ZrHfP₂S₂ (Imm2, #44) by HSE06 => computed band gap 0.0 eV
Al₂ZnPt₅ (Cmmm, #65) by rSCAN => D(E) averaged from about 0.2 eV below to about 0.2 eV above E_F 0.160 states/eV per atom
RbAg2RhF6 (R-3), -0.8% biaxial strain in the (11-20) plane by PBEsol (remark: without LO-TO splitting) => highest-frequency Γ mode without LO–TO splitting 504 cm^-1
CBiO3 (R-3m) by optPBE-vdW => formation energy -1.4 eV per atom
Al₃AgAs₂Te₂ (P4̄m2, #115), +0.8% (100) biaxial strain by PBEsol => mean atomic volume 26 Å^3/atom
Ga₄InP₄Sb (R3m, #160) by PET-OMAD-S (machine-learned potential) => elastic tensor component C44 28.44 GPa, Voigt-Reuss-Hill Poisson ratio ν_VRH 0.298, empirically estimated Vickers hardness 4.711 GPa, isotropic aggregate V_P 4.793 km/s, transverse acoustic velocity v_T in polycrystalline form 2.570 km/s, Debye temperature Θ_D from the average sound velocity 302.8 K
Pd₄CdSc (F4̄3m, #216) by MACE-MPA-0 (machine-learned potential) => isotropic aggregate V_P 4.372 km/s, transverse acoustic velocity v_T in polycrystalline form 2.154 km/s, Debye temperature Θ_D from the average sound velocity 276.9 K
ordered In₀.₅Ga₀.₅Te (R3m, #160) by LDA => computed E_g (direct) 0.220 eV
BeHg₂SeTe₂ (Imm2, #44), pressure: 3 GPa by OFR2 => mean atomic volume 27 Å^3/atom
Ag₂KPSe₄ (I4̄2m, #121) by PBEsol (remark: doubtful) => ε_∞ (isotropic average) 7.987, orientationally averaged refractive index in the long-wavelength limit 2.826
Zn2SbBr (P-4m2) by PET-OMAD-S (machine-learned potential) => formation energy -0.3 eV per atom
α-oxygen (O), pressure: 3 GPa by HSE06+D3(BJ) => largest on-site spin moment 0.830 μ_B
Ga₂SiTe (I4̄2d, #122), [001] axis strained uniaxially by +2% by HSE06 => computed band gap 1.4 eV
Zn₄Au₄Y₂CaSr (C2/m, #12), +2.4% (001) biaxial strain by PBEsol => lowest zone-center optical phonon frequency (negative if imaginary) 38.54 cm^-1
SrCaHf2O6 (Imm2) by r2SCAN => mean atomic volume 13 Å^3/atom
Rh4NiIrAl6 (I4/mmm) by PBEsol => lowest zone-center optical phonon frequency (negative if imaginary) 104.1 cm^-1
CaF2-type Al₂Pt, [111] axis strained uniaxially by -1.2% by MEAM (force field) => lowest zone-center optical phonon frequency (negative if imaginary) 340.6 cm^-1
Mg₂AuHf (F4̄3m, #216) by vdW-DF3-opt2 => D(E) averaged from about 0.2 eV below to about 0.2 eV above E_F 0.461 states/eV per atom, Voigt–Reuss–Hill shear modulus 36.32 GPa, VRH-averaged elastic modulus E 96.23 GPa, elastic tensor component C11 111.6 GPa, elastic tensor component C12 81.38 GPa, elastic tensor component C44 64.41 GPa
Hg₃K₆O (C2/m, #12), pressure: 2 GPa by r2SCAN (remark: without LO-TO splitting) => highest-frequency Γ mode without LO–TO splitting 304 cm^-1
WTa₂SiC₄ (P3m1, #156), +0.8% (0001) biaxial strain by r2SCAN => lowest zone-center optical phonon frequency (negative if imaginary) 59.73 cm^-1
Sc₂S (P3̄m1, #164) by PBEsol => mean atomic volume 20 Å^3/atom
In₂ScYN₄ (P4/mmm, #123), +3.6% biaxial strain in (001), no Poisson relaxation by r2SCAN => mean nearest-neighbor separation 2.355 Å, min. Y–1NN distance 2.355 Å, longest center-to-vertex distance in the Y coordination polyhedron 2.426 Å
CrPdNi4 (F-43m), on the lattice of WPdNi4 by PBEsol => D(E) averaged from about 0.2 eV below to about 0.2 eV above E_F 1.973 states/eV per atom, spin polarization near the Fermi level 53.08 %, largest on-site spin moment 2.418 μ_B
InHf₂N (P6₃/mmc, #194) by r2SCAN => D(E) averaged from about 0.2 eV below to about 0.2 eV above E_F 0.344 states/eV per atom
Au₄Mn (C2/m, #12) by r2SCAN (remark: not the ground state) => D(E) averaged from about 0.4 eV below to about 0.4 eV above E_F 0.319 states/eV per atom, maximum zone-centre phonon frequency ω_max of the modelled cell 163.0 cm^-1, largest on-site spin moment 4.403 μ_B; vs expt.: Au4Mn (I4/m): ordered moment 4.15 μB (for Mn)
Sn₂Au₂Ca (I4/mmm, #139) by r2SCAN (remark: doubtful) => lowest zone-center optical phonon frequency (negative if imaginary) -41.10 cm^-1
BaPtZnAl2 (I4mm) by r2SCAN+D3(BJ)-ATM => D(E) averaged from about 0.2 eV below to about 0.2 eV above E_F 0.620 states/eV per atom
IrRuMnNb (F4̄3m, #216), +1% biaxial strain in (111), no Poisson relaxation by HSE12s => computed band gap 0.0 eV
MgSi₂O₅ (Cmcm, #63) by r2SCAN => formation energy -2.8 eV per atom
1T-VTe₂, -4.5% (0001) biaxial strain by r2SCAN+D3(BJ) => lattice constant a 3.531 Å, c-axis lattice parameter 6.984 Å, mass per unit volume 6.741 g cm⁻³, mean nearest-neighbor separation 2.691 Å, min. Te–1NN distance 2.691 Å, longest center-to-vertex distance in the Te coordination polyhedron 2.691 Å; vs expt.: unstrained VTe2 (CdI2 type, P-3m1): a = 3.689, c = 6.405 Å
chalcopyrite AlAgSe₂ (I4̄2d, #122) by vdW-DF-cx => mean atomic volume 25 Å^3/atom; vs expt.: volume 23.83 Å³/atom (diffraction)
In₃Zr₅ (Cmmm, #65), with the lattice vectors of Ti₅In₃ by PET-OMat-S (machine-learned potential) => lowest zone-center optical phonon frequency (negative if imaginary) 87.92 cm^-1